Calculated properties

Ga2Se2Te [Immm, no. 71], at the lattice parameters of Sc2Se2Te; vdW-DF3-opt2; density of states within about 0.2 eV of the Fermi level 0.774 states/eV per atom
TiSeTe [P-3m1, no. 164], at the lattice parameters of HfSeTe; HSE06+D3(BJ) (remark: doubtful); density of states within about 0.2 eV of the Fermi level 0.274 states/eV per atom
TiV2C [Cmcm, no. 63]; AM05; density of states within about 0.2 eV of the Fermi level 0.753 states/eV per atom
RuPt [P4/mmm, no. 123], at the lattice parameters of FePt; r2SCAN+SOC; density of states within about 0.2 eV of the Fermi level 1.260 states/eV per atom
iron digermanide (FeGe2) [I4/mcm, no. 140], biaxially strained by +2.4% in the (110) plane; OFR2; density of states within about 0.2 eV of the Fermi level 0.444 states/eV per atom; spin polarisation near the Fermi level -3.36 %; largest spin moment on one atom 1.652 μB; vs expt.: unstrained FeGe2 (tetragonal Al2Cu type, I4/mcm): ordered moment = 1.2 μB (for Fe)
CaLaNi2Si4 [Amm2, no. 38]; PBEsol; density of states within about 0.2 eV of the Fermi level 0.422 states/eV per atom; shear modulus (Hill average) 65.05 GPa; Young's modulus (Hill average) 163.2 GPa; Poisson's ratio (Hill average) 0.254; longitudinal speed of sound in a polycrystal 6.285 km/s; transverse speed of sound in a polycrystal 3.608 km/s
TaNbCN [P63mc, no. 186]; PBEsol; density of states within about 0.2 eV of the Fermi level 0.307 states/eV per atom; shear modulus (Hill average) 184.9 GPa; Young's modulus (Hill average) 464.8 GPa; elastic constant C11 551.3 GPa; elastic constant C12 159.2 GPa; elastic constant C13 210.0 GPa
V6WSi [Pm-3, no. 200]; PBEsol; density of states within about 0.2 eV of the Fermi level 0.816 states/eV per atom; shear modulus (Hill average) 86.48 GPa; Young's modulus (Hill average) 228.5 GPa; elastic constant C11 329.7 GPa; elastic constant C12 155.0 GPa; elastic constant C44 85.90 GPa